First-principles data

With GGA-PBEsol, we obtain for Ge1 Si1 Ta1 (Fdd2) (+1.5% uniaxial strain along [100], other dimensions held) a density of electronic states g(E) within roughly 0.2 eV on either side of the Fermi level of 0.357 states/eV per atom, a strain energy of 3.686 meV/atom and a longitudinal stress in uniaxial tension (+) or compression (−) of 5.114 GPa.
With BKS (force field), we obtain for SiO2 (silica) (I4_1/amd) a ΔE relative to C2221 of -158.2 meV/atom.
With WC, we obtain for MnO (manganese(II) oxide) (R-3m) (-1.5% biaxial strain in the (0001) plane, other dimensions held) a magnetic moment per atom of 0.00 μB/atom.
Experiment gives Ba2MnWO6 (Fm-3m) a = 8.203 Å (X-ray powder diffraction). With PBE+U, we obtain for double perovskite barium manganese tungstate a unit-cell edge length a of 8.317 Å.
As measured, BN (hexagonal (h-BN), P63/mmc) has a smallest direct gap of 6.4 eV (film, 300 K, photocurrent spectroscopy). Calculations on w-boron nitride with GGA-PBE yield a theoretical minimum direct band gap of 8.249 eV.
In the lab, SiC (P63mc) shows a volume of 10.36 Å³/atom (6-layer polytype, diffraction). With non-SCC DFTB (tight binding), we obtain for 6H-silicon carbide (P6_3mc) (started as P63mc) a volume of 10.5 Å^3/atom.
With MACE-MPA-0 (machine-learned potential), we obtain for Co2 Ni1 Pt1 Si4 (Pm) (remark: without LO-TO splitting) a highest phonon wavenumber at q = 0 (without LO–TO splitting) of 399 1/cm.
Calculations on In2Mn2N3Cl3 (P-6m2) with GGA-PBE yield a magnetic moment per atom of 0.68 μB/atom.
Calculations on Cd1 K1 Sb1 (P4/nmm) (+1.5% uniaxial strain along [110]) with GGA-PBEsol yield a strain energy of 0.714 meV/atom and a longitudinal stress in uniaxial tension (+) or compression (−) of 0.496 GPa.
With PET-OMAD-S (machine-learned potential), we obtain for GaIn3O6 (Cm) (+0.8% biaxial strain in the (001) plane) a volume of 12.5 Å^3/atom.
With MS2, we obtain for Cd2 Pt1 (Fm-3m) a ΔH_f of -0.14 eV/atom.
Calculations on SnGe3Te4 (C2/m) with r²SCAN yield a ΔH_f of -0.06 eV/atom.
With PET-OMat-S (machine-learned potential), we obtain for Co3 Fe4 Mn1 (Im-3m) a ΔH_f of 0.01 eV/atom.
Calculations on CdBe4S5 (R3m) with PET-OMAD-S (machine-learned potential) yield a ΔH_f of -0.93 eV/atom.
With MACE-MPA-0 (machine-learned potential), we obtain for Fe1 Mn1 V2 (P4/mmm) a volume of 11.8 Å^3/atom.
Experiment gives KBr (Fm-3m) at ambient pressure a band gap of 7.3 eV (300 K). With HSE06@PBE, we obtain for KBr (potassium bromide) (Pm-3m) (at 4 GPa) a theoretical minimum direct band gap of 6.248 eV.
Calculations on HfZrNbN3 (I4mm) (-0.8% biaxial strain in the (001) plane) with GGA-PBE yield a density of electronic states g(E) within roughly 0.2 eV on either side of the Fermi level of 0.342 states/eV per atom, a strain energy of 3.181 meV/atom and an avg. in-plane stress (+ = tension) of -5.495 GPa.
In experiments on unstrained MgTe (β, wurtzite, P63mc), the static permittivity is 6.1. With GGA-PBE, we obtain for wurtzite magnesium telluride (+2.4% uniaxial strain along [0001], other dimensions held) a static dielectric constant κ of 8.2.
With GGA-PBE, we obtain for HfTi2N3 (P-3m1) a crystallographic density D_x of 8.464 g/cm^3, a mean nearest-neighbour distance of 2.166 Å, a unit-cell edge length a of 3.092 Å, a lattice parameter c of 7.492 Å and a Hf-site bond length averaged over the 6 nearest neighbours of 2.217 Å.
With PBE0, we obtain for ordered Mg0.75Zn0.25O (P3m1) (+3% biaxial strain in the (11-20) plane, other dimensions held) a theoretical electronic band gap of 4.37 eV.
Measurements on LiF (Fm-3m) find a volume of 8.17 Å³/atom (diffraction). Calculations on B1 lithium fluoride with GGA-PBEsol yield a volume of 8.0 Å^3/atom.
Calculations on Ni2AlSb (P4mm) with MACE-MPA-0 (machine-learned potential) yield a wavenumber of the lowest-lying optical phonon at the Brillouin zone centre (negative if imaginary) of 69.75 1/cm.
With GGA-PBEsol, we obtain for ordered Sc0.5In0.25Al0.25N (R-3m) a unit-cell edge length a of 3.142 Å, a lattice parameter c of 30.33 Å, a crystallographic density D_x of 5.529 g/cm^3 and a mean nearest-neighbour distance of 2.188 Å.
Calculations on SrLaGaO4 (I4mm) (-1% uniaxial strain along [110]) with WC yield a theoretical electronic band gap of 3.28 eV.
Calculations on Br3 Cl1 Cs2 Pd1 (Amm2) with GGA-PBEsol yield a theoretical minimum direct band gap of 1.472 eV.
With GGA-PBEsol, we obtain for a 2D sheet of P5 Sn1 a density of electronic states g(E) within roughly 0.2 eV on either side of the Fermi level of 0.364 states/eV per atom.
Calculations on ordered In0.875Ga0.125P0.125Sb0.875 (Cm) with GGA-PBEsol yield a volume of 32.5 Å^3/atom.
With GFN1-xTB (tight binding), we obtain for Sn3GeSi6 (R3m) a bulk modulus of 69 GPa.
Measurements on NaNbO3 (Pm-3m) find a volume of 12.24 Å³/atom (diffraction). With CHGNet 0.3.0 (machine-learned potential), we obtain for NaNbO3 (Pm-3m) a volume of 12.9 Å^3/atom.
Calculations on ordered Ge0.25Si0.75O2 (Immm) (+2.25% biaxial strain in the (001) plane) with GGA-PBEsol yield a longest Si–X distance (X = first-shell neighbor) of 1.858 Å and a strain perpendicular to the (001) plane of -0.644 %.
Calculations on ordered Hf0.25Zr0.75O2 (Pm) (+1.2% biaxial strain in the (001) plane) with GGA-PBEsol yield a hole eff. mass (directional harmonic avg.) of 2.646 m₀, a strain energy of 2.557 meV/atom and an avg. in-plane stress (+ = tension) of 3.048 GPa.
Calculations on O5 Sb1 Ta1 (P1) (P1 order with 33% unlike pairs) with GGA-PBEsol yield a ΔH_f of -2.07 eV/atom.